First-principles data

formula, symmetry, theory, result, observed
MnSn(BO3)2, R-3, r²SCAN+U, volume per atom 10 Å³/atom, volume 10.15 Å³/atom (diffraction)
Mn2Fe3Al (1 3 1), Cmmm, r²SCAN, vacuum work function 4.7 eV, -
C9H11O2N3S, Cc, r²SCAN+D4, bulk elastic modulus 12 GPa, -
K3AlSb2, Ibam, HSE, computed lowest direct bandgap 1.52 eV, -